Comparing methods with experiment: lattice thermal conductivity at 300 K

delafossite CuAlO2 (R-3m)
- calculated, Slack's formula on r2SCAN+U's elastic constants: 17.8 W/(m K)
- calculated, GGA-PBEsol: 61.06 W/(m K)
- calculated, Boltzmann equation in the hybrid HSE06: 61.1 W/(m K)
- experiment: 3.5 W/(m K) (thermal conductivity, delafossite, 298 K)

AlB2-type ZrB2
- calculated, r2SCAN meta-GGA: 90 W/(m K)
- experiment: 56.5 W/(m K) (thermal conductivity, ceramic, 298 K, pressureless sintered, density 5.60 g/cm3)
- experiment: 57.95 W/(m K) (thermal conductivity, 300 K)
- experiment: 60 W/(m K) (thermal conductivity, hexagonal, 293 K)

Hg2GeTe4 (I-4)
- calculated, Boltzmann equation in PET-MAD, on a structure that the potential relaxed and DFT didn't, by the Boltzmann equation in a learned potential: 1.04 W/(m K)
- experiment: 1 W/(m K) (thermal conductivity, polycrystal, 323 K, less the electrons' part)

goethite (FeO(OH)) (Pnma)
- calculated, r2SCAN+U: 14 W/(m K)
- experiment: 2.91 W/(m K) (thermal conductivity, goethite, polycrystal, 298 K)

ZrTe5 (Cmcm)
- calculated, r2SCAN+rVV10: 2.1 W/(m K)
- experiment: 2.2 W/(m K) (thermal conductivity, polycrystal, 295 K, PPMS)

InBi (P4/nmm)
- calculated, r2SCAN+rVV10: 1.5 W/(m K)
- experiment: 0.011 W/(cm K), or 1.1 W/(m K) (thermal conductivity)

dolomite CaMg(CO3)2 (R-3)
- calculated, Boltzmann equation in r2SCAN+rVV10: 7.42 W/(m K)
- calculated, GGA-PBEsol: 6.839 W/(m K)
- calculated, r2SCAN meta-GGA: 7.2 W/(m K)
- experiment: 5.51 W/(m K) (thermal conductivity, dolomite, average over directions)
- experiment: 5.1 W/(m K) (thermal conductivity, polycrystal, 308 K, measured on a machined disk)
- experiment: 5.5 W/(m K) (thermal conductivity, dolomite)

CuGaTe2 (I-42d)
- calculated, Boltzmann equation in PET-MAD, on a structure that the potential relaxed and DFT didn't, by the Boltzmann equation in a learned potential: 12.16 W/(m K)
- experiment: 6.7 W/(m K) (thermal conductivity, 300 K, less the electrons' part, lattice part)
- experiment: 0.064 W/(cm K), or 6.4 W/(m K) (thermal conductivity, chalcopyrite)